Ti$_4$CN$_3$ (Cmmm), +1.2% axial strain in the [001] direction by MACE-MPA-0 (machine-learned potential) → V/N 9.7 Å3/atom
B2 MoW by r²SCAN (remark: without LO-TO splitting) → ω$_{max}$(Γ) 184 1/cm
alpha-quartz SiO$_2$ (P3$_2$21) by r²SCAN → calculated direct band gap 6.901 eV; vs experiment: SiO2 (P42/mnm): optical gap 8.75 eV (single crystal, 290 K, optical absorption threshold)
tin silicide (SnSi$_5$) (Cmc2$_1$) by HSE06@PBE → calculated energy gap 0.77 eV
RhCu$_2$Al$_2$ intermetallic (R3m) by SevenNet-l3i5 (machine-learned potential) → modulus of rigidity (Hill average) 48.69 GPa, Hill Young's modulus E$_H$ 131.6 GPa, C11 209.9 GPa, C12 111.5 GPa, C13 109.8 GPa, C33 253.9 GPa
In2B3N5 (Fmm2), at 0.5 GPa by rev-vdW-DF2 → V/N 11.4 Å3/atom
TaSnSe4, sheet by PBEsol → E$_{vac}$ − E$_F$ 5.27 eV
CdPbAsCl (P3m1), at 1.5 GPa by rev-vdW-DF2 → lattice parameter a 3.515 Å, c-axis length 19.49 Å, density 6.849 g/cc, mean nearest-neighbor separation 2.844 Å, shortest Pb nearest-neighbour distance 2.850 Å, longest Pb bond length in the first coordination shell 3.515 Å
V$_5$P$_4$Br$_4$ (Cm), (001) in-plane biaxial strain of +1% by PBE → V/N 19.1 Å3/atom
GaAl intermetallic (C2/m) by PBE (remark: doubtful: the k-mesh, or the interpolation on it, may be too coarse) → density of states within about 0.2 eV of the Fermi energy 0.380 states/eV per atom
LiBr (P63/mmc) by PBE+SOC → V/N 21.2 Å3/atom; vs experiment: LiBr (Fm-3m): volume 20.81 Å³/atom (diffraction)
mercury iodide (HgI$_2$), ultrathin sheet by r²SCAN (remark: doubtful) → harmonic mean of the directional hole effective masses 0.857 m0
barium strontium titanium oxide (BaSrTi$_2$O$_6$) (Pm), at 2 GPa by PBEsol+U (remark: doubtful) → V/N 12.3 Å3/atom
Mg4SnN4 (P-43m) by PBE (remark: doubtful) → average high-frequency dielectric constant 8.135, n$_{avg}$ (long-wavelength limit, mean over directions) 2.852
MoWS$_3$Te (P3m1), (0001) in-plane biaxial strain of -3% by PET-OMat-S+D3(BJ) (machine-learned potential) → strain energy 24.96 meV atom⁻¹, average in-plane normal stress (+ tensile, − compressive) -7.185 GPa
indium vanadium oxide (InVO$_4$) (I4$_1$/amd), in the LuVO$_4$ lattice by PET-OMAD-S (machine-learned potential) → frequency of the lowest Γ-point optical mode (negative values denote imaginary frequencies) 10.79 1/cm
HfSi2C2Sn (Imm2) by r2SCAN+rVV10 (remark: doubtful: it includes the strain energy of another functional's geometry) → formation energy from the elements -0.04 eV/atom
BiPd intermetallic (Cmc2$_1$) by PBE → V/N 22.0 Å3/atom; vs experiment: volume 20.90 Å³/atom (diffraction)
TaNb3P4 (P1), P1 order with 50% unlike pairs by PBE → density 7.596 g/cc, mean nearest-neighbor separation 2.537 Å, lattice parameter a 6.183 Å, cell length b 6.682 Å, c-axis length 7.471 Å
PdPtSe$_2$S$_2$, ultrathin sheet, uniaxial strain ε$_{xx}$ = +1.5%, x ∥ shortest lattice vector by PBEsol+SOC (remark: doubtful) → electron affinity 4.56 eV
tin oxide (SnO) (Cmce), Cmca starting structure by vdW-DF → V/N 21.3 Å3/atom; vs experiment: SnO (P4/nmm): volume 17.48 Å³/atom (diffraction)
Ga$_5$As$_4$Sb (Cm), +4.5% axial strain in the [010] direction by PW91 (remark: doubtful: the gap is so narrow that the bands may be crossed or inverted) → calculated direct band gap 0.152 eV
RhCo intermetallic (R$\bar{3}$m) by LDA → density of states within about 0.2 eV of the Fermi energy 1.556 states/eV per atom, Fermi velocity averaged over the Fermi surface 3.560 10⁵ m/s, degree of spin polarisation around E$_F$ -13.96 %, maximum atom-resolved spin moment 1.733 Bohr magnetons
niobium oxide (Nb$_2$O$_5$) (Pmmn), (010)-plane biaxial strain: +2.25%, cell clamped out of plane by PBE → harmonic mean of the directional hole effective masses 2.193 m0